## Hf$_2$Al$_3$ (Fdd2), neutral interstitial Al, supercell of 30 atoms, under hafnium-rich conditions
WC results
remark: doubtful: it includes the strain energy of another functional's geometry
E$_{form}$: 3.82 eV

## In$_4$Ga$_2$P$_3$As$_3$ (P1), neutral In monovacancy (site 1 of 4), 24-atom simulation cell, with respect to the elemental phases
r2SCAN meta-GGA results
remark: doubtful
E$_{form}$: 4.05 eV

## In$_2$CS(11$\bar{2}$0) surface (R3m), thickness t = 5.8 Å
DFT (PBE) results
CBM depth below vacuum: 4.36 eV

## In$_2$PAs, slab model of the (11$\bar{2}$0) surface, roughly 10 Å in thickness, a {110} face of the cubic parent, outermost indium substituted with antimony
DFT (PBEsol) results
workfunction: 4.71 eV

## GeSi$_3$ (Pmc2$_1$)
r2SCAN meta-GGA results
lattice parameter a: 3.867 Å
lattice parameter b: 6.693 Å
unit-cell parameter c: 6.392 Å
crystal density: 3.149 g cm⁻³
nearest-neighbor distance averaged over all atoms: 2.361 Å
shortest distance between non-H atoms: 2.349 Å

## Hf2TiSe6 (P-3m1), V substituting for Ti, 1 in 4
HSE06+D3(BJ)-ATM results
cell spin magnetic moment: 1.735 μ_B
maximum spin magnetic moment on a single atom: 1.725 μ_B

## Sc$_2$Te$_3$ (R$\bar{3}$m), neutral Sc monovacancy, supercell of 35 atoms
PBE+D3(BJ) results
average outward breathing displacement of the defect's nearest neighbours: -0.072 Å
largest displacement magnitude among host-lattice atoms: 0.110 Å

## rosiaite (PbSb$_2$O$_6$)
WC results
atomic volume: 14.8 A^3/atom
measured: volume = 14.49 Å³/atom (diffraction)

## L12 PtNi$_3$(111) surface, thickness t = 4.2 Å
DFT (PBE) results
magnetic moment: 0.65 μB/atom

## AlB2-type MnB$_2$ (P6/mmm), substitutional Cl on the B site, substituted fraction x = 1/16
DFT (PBE) results
N(E) within ~0.4 eV of E$_F$: 0.403 states/eV per atom
spin polarisation near the Fermi level: 1.98 %
cell spin magnetic moment: 0.149 μ_B
maximum spin magnetic moment on a single atom: 2.810 μ_B

## PbCdTe$_2$(11$\bar{2}$0) surface (R$\bar{3}$m), thickness t = 8.8 Å
optB86b-vdW results
CBM depth below vacuum: 4.34 eV

## cubic GaP(110) surface, thickness t = 13.5 Å
HSE06@PBE results
CBM depth below vacuum: 4.14 eV
measured: electron affinity = 3.74 eV ((110) face, photoemission ionisation energy less the band gap)

## CuGaS$_2$ (P4/mmm), neutral Cu antisite on the S site (next to 2 Cu and 4 Ga), 32-atom simulation cell, with respect to the elemental phases
PET-OMat-S (machine-learned potential) results
E$_{form}$: 1.80 eV

## GeIn$_2$Te$_4$ (R$\bar{3}$m), atomically thin sheet, layer count 2
rev-vdW-DF2 results
N(E) within ~0.2 eV of E$_F$: 0.265 states/eV per atom

## HfNCl (Pmmn), neutral N monovacancy, supercell of 24 atoms
PBE+D3(BJ) results
theoretical widest DOS gap near the Fermi level E$_F$: 1.404 eV
theoretical ε(lowest unoccupied) − ε(highest occupied): 0.000 eV
measured: undoped HfNCl (β, R-3m): band gap = 3.5 eV (indirect, approximate)

## Y2TaNbO8 (C222)
DFT (PBE) results
remark: doubtful: it includes the strain energy of another functional's geometry
ΔE$_f$: -3.15 eV atom⁻¹

## MoSeTe (C2/m), atomically thin sheet, layer count 2
DFT-LDA results
CBM depth below vacuum: 4.10 eV

## CeS, (110) film, about 10 Å thick
r2SCAN meta-GGA results
workfunction: 2.35 eV

## tetragonal PbTiO$_3$, substitutional Cl on the O site (next to 1 Ti), substituted fraction x = 1/18
DFT (PBEsol) results
remark: doubtful: the moment doesn't fit the electron count, so bands are partly filled on this k-mesh
cell spin magnetic moment: 0.739 μ_B
maximum spin magnetic moment on a single atom: 0.200 μ_B

## MnFeNi$_2$ (Pmmm)
MACE-MPA-0 (machine-learned potential) results
remark: not the ground state
ΔE$_f$: -0.04 eV atom⁻¹

## GeSiO$_4$(001) surface (P2$_1$/c), thickness t = 9.4 Å
vdW-DF-cx results
VBM depth below vacuum: 7.08 eV

## Ta$_2$WS$_6$ (Cm), atomically thin sheet, layer count 2
vdW-DF-cx results
N(E) within ~0.2 eV of E$_F$: 0.542 states/eV per atom

## NbMoS$_4$ (P$\bar{3}$m1), substitutional As on the S site (site 4 of 4), 12.5% As-doped
r2SCAN+D3(BJ) results
remark: doubtful
N(E) within ~0.4 eV of E$_F$: 0.565 states/eV per atom

## MgCaO$_2$(10$\bar{1}$0) surface (R$\bar{3}$m), thickness t = 3.7 Å
MACE-MPA-0+D3(BJ) (machine-learned potential) results
surface energy per unit area: 1.73 J m⁻²